Computed values

GFN1-xTB (tight binding) gives zirconium triselenide (ZrSe3) in P21/m, monoclinic (biaxial ε∥ = -3%, (001) plane) a cell volume per atom of 21.0 A^3/atom. Experimentally, unstrained ZrSe3 (P21/m) has a volume of 23.74 Å³/atom (diffraction).
SevenNet-0 (machine-learned potential) gives La1 N4 Sc3 in P-6m2, hexagonal a cell volume per atom of 15.7 A^3/atom.
HSE06 hybrid DFT gives O4 Pt1 Ru1 in Cmmm, orthorhombic (biaxial ε∥ = +2.4%, (001) plane) (remark: doubtful: the run may have ended in a false, metastable or unconverged electronic or spin state) a lowest zone-centre optic mode frequency (negative when imaginary) of -1406 1/cm.
HSE06 hybrid DFT gives Br4 Ca1 Ge1 in C2/m, monoclinic (in the CaGeCl4 lattice) a theoretical direct gap Eg,dir of 3.318 eV.
AM05 gives Pb7Se2Te5 in C2/m a theoretical direct gap Eg,dir of 0.641 eV.
DFT (PBEsol) gives Ge2 Pb1 Sn3 in I-4m2, tetragonal a bulk modulus B of 45 GPa.
MS1 predicts that Cd3 Te4 Zn1 in P-4m2, tetragonal has a cell volume per atom of 33.3 A^3/atom.
HSE06 hybrid DFT predicts that Pd1 Rh1 Sc2 in P4/mmm, tetragonal has a cell volume per atom of 17.2 A^3/atom.